First-principles data

PBE+D3(BJ) gives W4SeS7 (Cm, No. 8) (-1.2% isotropic strain within the (100) plane) a V/N of 17.4 A^3/atom. rSCAN gives a sheet of MoCl3 (remark: not the ground state) a net spin moment of 0.25 Bohr magnetons per atom. PBE predicts that TiSnS4 (Imma, No. 74) (+0.5% axial strain in the [010] direction) has a V/N of 22.5 A^3/atom. r2SCAN gives Sc3BN4 (P21/m, No. 11) an average electron effective mass of 0.53 m_0. PBE+D3(BJ) predicts that 1T-SnSe2 (P-3m1) (at 2 GPa) has a cell length a of 3.813 Å, a c lattice constant of 5.777 Å, a crystal density of 6.314 g/cm³, an avg. NN distance rNN of 2.717 Å, a minimum distance from Se to its nearest neighbors of 2.717 Å and a longest Se–neighbour distance in the first coordination sphere of 2.717 Å. In the lab, SnSe2 (P-3m1) at ambient pressure shows a = 3.81, c = 6.14 Å (single crystal). In the lab, SnSe2 (trigonal, P-3m1) at ambient pressure shows a density of 6.01 g/cm³. PBE gives YSc2GaN4 (I4/mmm, No. 139) a hole effective mass (harmonic mean over directions) of 0.403 m_0. PBEsol predicts that MnCo3 (Pm-3m, No. 221) has a V/N of 10.1 A^3/atom. r2SCAN gives wurtzite InSb a bulk modulus K of 42 GPa. As measured, InSb (F-43m) has a bulk modulus of 48.31 GPa. PBE+D3(BJ) predicts that SnSiS2Se2 (P2/m, No. 10) has a crystal density of 4.621 g/cm³, an avg. NN distance rNN of 2.430 Å, a cell length a of 5.999 Å, a lattice parameter b of 3.578 Å, a c lattice constant of 6.178 Å and an interaxial angle β in the conventional cell of 91.80 degrees. GW (G0W0 from PBE) predicts that NaI (Fm-3m) has a calculated minimum vertical band gap of 5.792 eV. Measurements on it find an optical gap of 5.6 eV (lowest absorption peak). Stillinger-Weber (force field) predicts that Cd2Hg5S7 (R3m, No. 160) has a lowest zone-center optical phonon frequency (negative if imaginary) of 26.35 cm^-1. LDA gives Pb2SSe (P4/nmm, No. 129) a V/N of 25.8 A^3/atom. PBEsol predicts that Y3AlN4 (P3m1) (on the lattice of In3AlN4) has an avg. NN distance rNN of 2.034 Å and an average of the 4 shortest interatomic distances from the Y site of 2.146 Å. PBE gives Mo4Cr4CN7 (P3m1) (-2% biaxial strain in the (0001) plane) (remark: doubtful) a cell length a of 2.729 Å, a c lattice constant of 22.01 Å, a crystal density of 8.211 g/cm³, an avg. NN distance rNN of 2.061 Å, a minimum distance from Cr to its nearest neighbors of 2.012 Å and a longest Cr–neighbour distance in the first coordination sphere of 2.054 Å. PBE gives LaYSc2O6 (Pm, No. 6) an average electron effective mass of 1.14 m_0. PET-OMat-S (machine-learned potential) predicts that SrZrPd4Ga4 (P4mm, No. 99) (-3% isotropic strain within the (001) plane) has an elastic strain energy of 2.979 meV atom⁻¹ and an average in-plane stress (σxx + σyy)/2 (tensile > 0) of -0.993 GPa. PBEsol predicts that BaCaSn2O6 (Pmm2, No. 25) has a V/N of 13.7 A^3/atom. PBEsol gives Cd2SSe (P-4m2) (-3% biaxial strain in the (001) plane) a lowest zone-center optical phonon frequency (negative if imaginary) of 40.81 cm^-1. MEAM (force field) predicts that TiNiAl4 (Amm2, No. 38) (+1.5% shear, axes [100] and [001]) has an elastic strain energy of 0.664 meV atom⁻¹ and a σ_shear of 0.944 GPa. MS2 gives cubic HfO2 (Fm-3m) (remark: doubtful: it includes the strain energy of another functional's geometry) a ΔHf of -3.46 eV per atom. When HfO2 (monoclinic, P21/c) is measured, the formation enthalpy is -1144 kJ/mol. PBE gives In4Sb3P (P-43m, No. 215) (lattice parameters set to In4As3P values) an avg. NN distance rNN of 2.582 Å and an average of the 4 shortest interatomic distances from the Sb site of 2.708 Å. PET-OMat-S (machine-learned potential) predicts that Ag2AuSn (P3m1, No. 156) has a lowest zone-center optical phonon frequency (negative if imaginary) of 38.71 cm^-1. SCAN predicts that rock-salt TiN (Fm-3m) (+3.6% biaxial strain in the (001) plane) (remark: without LO-TO splitting) has a top zone-centre optical mode of 563 cm^-1. r2SCAN predicts that ZrMoN2 (P4/mmm, No. 123) has a ΔHf of -1.04 eV per atom. PBEsol+D3 gives Lu3CuS3Te2 (P-62m) (-3% biaxial strain in the (10-10) plane) (remark: doubtful) an average electron effective mass of 0.93 m_0. PET-MAD-S 1.6 (machine-learned potential) predicts that Sn3SiGe4 (P3m1) (+3% uniaxial strain along [0001]) has a V/N of 27.5 A^3/atom. PBE gives Re3N (P-6m2, No. 187) (+3% isotropic strain within the (11-20) plane) a mean density of states in a window of roughly ±0.2 eV centred on EF of 0.471 states/eV per atom and a Fermi velocity averaged over the Fermi surface of 5.685 10⁵ m/s. PBE predicts that SiGeO4 (Cmmm, No. 65) (+3% axial strain in the [001] direction) has a longest O–neighbour distance in the first coordination sphere of 1.932 Å and an average strain perpendicular to the loading direction of -0.977 %. PBE predicts that DyLaRu6C4 (P6/mmm, No. 191) (+2.4% isotropic strain within the (11-20) plane) has a cell length a of 5.606 Å, a c lattice constant of 5.955 Å, a crystal density of 9.991 g/cm³, an avg. NN distance rNN of 2.306 Å, a minimum distance from C to its nearest neighbors of 2.165 Å and a longest C–neighbour distance in the first coordination sphere of 2.239 Å. PBEsol gives AsRuO3 (R3m, No. 160) a V/N of 12.8 A^3/atom. PBEsol+SOC gives a sheet of TiTaS2Te2 (on the lattice of HfTaS2Te2) an electron work function of 4.84 eV. GFN1-xTB (tight binding) predicts that GaP (R-3m, No. 166) (+2.4% isotropic strain within the (0001) plane) has an elastic strain energy of 8.658 meV atom⁻¹ and an average in-plane stress (σxx + σyy)/2 (tensile > 0) of 2.245 GPa.